Computed values

Task: estimate the DD-r2SCANH with spin-orbit coupling result for rhombohedral Cu3NaTe2 (space group #166).
Answer: computed bandgap energy 0.91 eV

Q: What does r2SCAN meta-GGA give for CuAu-I Ga0.5Al0.5As?
A: The computed bandgap energy is 1.47 eV.

Task: estimate the DD-RSH-CAM result for hexagonal BeNaN (space group #194).
Answer: computed bandgap energy 3.28 eV

Task: estimate the HSE06 hybrid DFT result for hexagonal PtAcP (space group #194).
Answer: computed bandgap energy 0.00 eV

Q: What does r2SCAN+U give for monoclinic Fe2B3O8H2 (space group #8)?
A: The computed bandgap energy is 0.75 eV.

Q: What does HSE06 hybrid DFT give for monoclinic CuAgCs2O2 (space group #14)?
A: The computed bandgap energy is 2.42 eV.

Q: What does DFT (PBE) give for orthorhombic ZrFe2O3F4 (space group #53)?
A: The computed bandgap energy is 0.00 eV.

Q: What does r2SCAN+rVV10 give for TlHg2Br5 (space group P21/m)?
A: The computed bandgap energy is 2.39 eV.

Task: estimate the HSE06 hybrid DFT result for GaVO4 (space group Fd-3m).
Answer: computed bandgap energy 4.58 eV

Q: What does HSE06 hybrid DFT give for La2Mn2Ti2O11 (space group Cm)?
A: The computed bandgap energy is 1.98 eV.

Q: What does HSE06 hybrid DFT give for monoclinic BeLi3RbO3 (space group #4)?
A: The computed bandgap energy is 6.09 eV.

Task: estimate the r2SCANh result for chalcopyrite MgSiAs2 (space group I-42d).
Answer: computed bandgap energy 1.96 eV
In experiments on it, the optical gap is 1.83 eV (at an unstated temperature).

Task: estimate the HSE06 hybrid DFT result for Cs2LiYF6 (space group Fm-3m).
Answer: computed bandgap energy 9.52 eV

Task: estimate the HSE06 hybrid DFT result for Ba2HgAs2 (space group Cmce).
Answer: computed bandgap energy 0.65 eV

Q: What does r2SCAN+U give for Cs3CoFeO5 (space group Ama2)?
A: The computed bandgap energy is 1.62 eV.

Q: What does HSEsol give for RbAuF4 (space group I4/mcm)?
A: The computed bandgap energy is 4.89 eV.